DFT results

Task: estimate the DFT (PBE) result for SrYSn6 (P4/mmm, #123).
Answer: ΔHf -0.42 eV/atom

Q: What does r2SCAN meta-GGA give for TlAgF2 (Pmmn, #59)?
A: The calculated E_gap is 2.14 eV.

Task: estimate the r2SCAN meta-GGA result for Cs2GeBrCl3 (Aem2, #39).
Answer: density 3.38 g/cm3, decomposition energy ΔEd (compound minus competing phases) 27 meV atom⁻¹ and cohesive energy 3.15 eV/atom

Task: estimate the PET-OMAD, anharmonic (SCPH), static frequency at 300 K (on a structure that the potential relaxed and DFT didn't) result for AgCaCl3 (Cmcm, #63) (temperature: 300).
Answer: static frequency of the lowest Γ-point optical phonon at 300 K from SCPH with a machine-learned potential -23 1/cm

Q: What does r2SCAN meta-GGA give for Mg2Ga2H (Amm2, #38)?
A: The magnetization M is 0.00 Bohr magnetons per atom.

Task: estimate the DFT (PBEsol) result for Zr7Zn (Fmm2, #42).
Answer: cell volume per atom 21.2 Å³/atom

Task: estimate the r2SCAN meta-GGA result for cubic perovskite lanthanum titanium trioxide.
Answer: cell volume per atom 12.2 Å³/atom
Measurements on it find a volume of 12.05 Å³/atom (diffraction).

Task: estimate the r2SCAN meta-GGA result for SrB2C2 (I4/mcm) (remark: without LO-TO splitting).
Answer: highest optical phonon frequency at Γ 1248 1/cm